Simulation summary

compound & symmetry & system & method & remark & result & lab value \\
\hline
ScSe2 & P-3m1 & - & r2SCAN+D4 & - & magnetic moment per atom 0.00 μB/atom & - \\
SrGd7Sc8HO15 & Cm & - & HSE & - & ΔH$_f$ -2.77 eV atom⁻¹ & - \\
BaAg$_7$FeV$_7$F$_{48}$ & C2/m & - & r2SCANh & - & ΔH$_f$ -2.62 eV atom⁻¹ & - \\
cubic KTaO$_3$ & - & - & r²SCAN & - & density ρ 7.01 g/cm^3; formation energy ΔE$_{cp}$ relative to the most competing phases -86 meV/atom; cohesive energy per atom 6.39 eV atom⁻¹ & density = 7.022 g/cm³ (cubic perovskite, calculated from crystal structure) \\
cubic BaFeO3 & Pm-3m & - & r2SCAN+U & - & V/N 12.4 Å3/atom & BaFeO3 (R3m): volume = 13.08 Å³/atom (293 K, diffraction) \\
KDyTe2 & R-3m & - & HSE & 4f levels left out & calculated lowest direct bandgap 2.97 eV; calculated band gap with SOC 1.60 eV & - \\
Pb$_2$Ac$_2$O$_7$ (110) surface & Fd-3m & - & r2SCAN+rVV10 & - & IP 4.25 eV & - \\
NbVC$_2$ & P6$_3$/mmc & - & r²SCAN & - & V/N 10.1 Å3/atom & - \\
Li$_3$Ni$_2$ & R-3m & - & GGA-PBEsol & - & bulk modulus B 54 GPa & - \\
Ti$_{18}$O$_{17}$N$_{13}$ & Amm2 & - & r²SCAN & - & elastic shear modulus 84 GPa; elastic modulus (E) 221 GPa & - \\
InZr$_4$N$_5$ & I4/m & H$_{i}$ center & r²SCAN & - & E$_{bind}$ (single H interstitial) -1.27 eV; ΔV on adding one H atom 3.1 Å3; net cell magnetic moment change ΔM for one added H atom 0.00 μ_B & - \\
SrCe$_2$O$_4$ & Pnma & - & r²SCAN & - & elastic shear modulus 48 GPa; elastic modulus (E) 121 GPa & - \\
Ca18HfSn11O42 & P1 & (010) surface & r²SCAN & - & surface energy σ 1.31 J m⁻² & - \\
Y$_2$Ni$_2$Si$_2$I & I4/mmm & - & r2SCAN+rVV10 & - & V/N 21.1 Å3/atom & - \\
CaI$_2$ & P-3m1 & - & r2SCAN+rVV10 & - & density ρ 4.05 g/cm^3; formation energy ΔE$_{cp}$ relative to the most competing phases -704 meV/atom; cohesive energy per atom 3.56 eV atom⁻¹ & density = 3.96 g/cm³ (288 to 298 K), cohesive energy = 221.3 kcal/mol \\
Mg3WN4 & Pm & - & r2SCAN+rVV10 & - & bulk modulus B 135 GPa & - \\
Mg$_2$PdO$_4$ & Imma & - & HSE & - & calculated lowest direct bandgap 2.55 eV & - \\
Cs$_4$Na$_2$La$_2$H$_3$F$_9$ & Pm-3m & - & r²SCAN & - & calculated band gap 3.56 eV & - \\
Zr$_3$TeO$_8$ & Pc & - & r²SCAN & - & ΔH$_f$ -3.02 eV atom⁻¹ & - \\
sodalite-type SrB$_3$C$_3$ (211) surface & - & - & r²SCAN & - & surface energy σ 0.95 J m⁻² & - \\
NiPt2Be3 & P-3m1 & - & r²SCAN & - & elastic shear modulus 39 GPa; elastic modulus (E) 111 GPa & - \\
Pt$_2$Ge & I4/mmm & - & r²SCAN & - & V/N 16.6 Å3/atom & - \\
Zr8GeSi7 & C2 & - & r²SCAN & - & bulk modulus B 147 GPa & - \\
LiNi12IrO14 & R-3 & - & r2SCAN+U & - & elastic shear modulus 99 GPa; elastic modulus (E) 255 GPa & - \\